C12H20N14Ni (P-1): theory against experiment

Volume: calculated: r2SCAN+rVV10 8.32 Å³/atom | lab: 8.87 Å³/atom (173 K, diffraction)